Calculated properties

formula, symmetry, case, method, remark, result, lab value
In2GaAs2Sb, P-3m1, under -0.8% of biaxial strain in the (0001) plane (on the ordered crystal's own axes), r2SCAN, -, density of states N(E) averaged over approximately EF ± 0.4 eV 0.443 states/eV per atom, -
MnBi2Te4, R-3m, "two-dimensional (2D) nanosheet, 2 layers", PBE+D3(BJ), -, net spin moment 0.71 μB/atom, -
InAlP2, P-4m2, -, r²SCAN+D4, -, calculated largest spacing between adjacent energy levels near the Fermi level 1.899 eV; calculated gap between the highest occupied and lowest unoccupied levels 1.899 eV, "In0.5Al0.5P (zincblende random alloy, F-43m): smallest direct gap 2.6 eV (film, low-temperature optical absorption)"
(101) LuBa2Cu3O6 surface, P4/mmm, 3.6 Å film, r2SCAN, -, density of states N(E) averaged over approximately EF ± 0.2 eV 1.067 states/eV per atom, -
FeSe, P4/nmm, "two-dimensional (2D) nanosheet, 2 layers", rev-vdW-DF2, doubtful, density of states N(E) averaged over approximately EF ± 0.2 eV 0.727 states/eV per atom, -
YAlO3, R32, "N replacing O (N_O) (next to 2 Al and 2 Y), 16.7% N", r2SCAN, -, total spin magnetic moment of the cell 1 μ_B, -
La2SnS5, Pbam, "(100) surface, 11.9 Å film", PBE, -, IP 5.58 eV, -
Cs3Rb3Cl3IBr2, Cmm2, "neutral Cl vacancy (next to 2 Br, 4 Cl, 4 Cs and 4 Rb), 36-atom cell", PBEsol, -, total spin magnetic moment of the cell 1 μ_B; maximum atom-resolved spin moment 0.019 μ_B, -
AuCuSb2, P-3m1, -, PBE+D3(BJ), -, calculated band gap 0.00 eV, -
(110) GeBiTe2 surface, P2/m, 9.2 Å film, PBE, -, work function φ 4.07 eV, -
(110) GaSb surface, -, 4.3 Å film, PBEsol, -, calculated minimum direct band gap 1.236 eV, "bulk GaSb (zinc blende, F-43m): band gap 0.73 eV (300 K, direct)"
(001) Ni surface, -, 3.5 Å film, PBEsol, doubtful: it includes the strain energy of another functional's geometry, surface energy 2.59 J/m², "Ni (Fm-3m): mean surface energy 2.385 J/m² (high temperature, printed temperature unit doubtful)"